Computed values

Mo3Ni (space group Pm-3m, #221)
functional: TPSS
volume: 14.3 Å³ per atom

B1 CaSe
functional: PBEsol
density: 3.914 g/cm³
mean distance to the nearest neighbour: 2.934 Å
lattice constant a: 5.868 Å
mean distance from the Ca site to its 6 nearest neighbours: 2.934 Å
measured: density = 3.8 g/cm³ (cubic, 298 K), a = 5.912 Å

full-Heusler InNi2Sc
functional: PBEsol
density: 7.775 g/cm³
mean distance to the nearest neighbour: 2.679 Å
lattice constant a: 6.187 Å
mean distance from the In site to its 8 nearest neighbours: 2.679 Å

ordered W0.5Mo0.5N (space group P-6m2, #187)
functional: WC
density of states within about 0.2 eV of the Fermi level: 0.513 states/eV per atom
mean Fermi velocity: 6.356 10⁵ m/s

pyrite-type FeTe2 (space group Pa-3)
functional: PBEsol
bulk modulus: 115 GPa

AlTaTiW (space group F-43m, #216)
functional: EAM (force field)
longitudinal speed of sound in a polycrystal: 4.603 km/s
transverse speed of sound in a polycrystal: 2.150 km/s
elastic Debye temperature: 276.9 K

spinel GeMg2O4, +2.25% (001) biaxial strain, out-of-plane dimension fixed
functional: PBEsol
energy relative to the unstrained cell: 11.12 meV/atom
mean in-plane stress, positive in tension: 7.903 GPa

OZn (space group F-43m, #216), +1.5% (001) biaxial strain
functional: PET-OMat-S (machine-learned potential)
energy relative to the unstrained cell: 1.892 meV/atom
mean in-plane stress, positive in tension: 1.601 GPa

C2Ti (space group P6/mmm, #191), same cell size and shape as TiB2
functional: LDA
density of states within about 0.2 eV of the Fermi level: 0.411 states/eV per atom
mean Fermi velocity: 6.482 10⁵ m/s

C2HfSi (space group R3m, #160)
functional: PBE
remark: doubtful
mean electron mass: 0.62 electron masses

MoN3Ta2 (space group P-6, #174)
functional: MACE-MPA-0 (machine-learned potential)
elastic constant C44: 83.36 GPa
Poisson's ratio (Hill average): 0.391
longitudinal speed of sound in a polycrystal: 5.506 km/s
transverse speed of sound in a polycrystal: 2.329 km/s
elastic Debye temperature: 353.0 K

CN3Nb4 (space group P4/mmm, #123)
functional: r2SCAN
lowest optical phonon at the zone centre (negative if imaginary): -110.5 cm⁻¹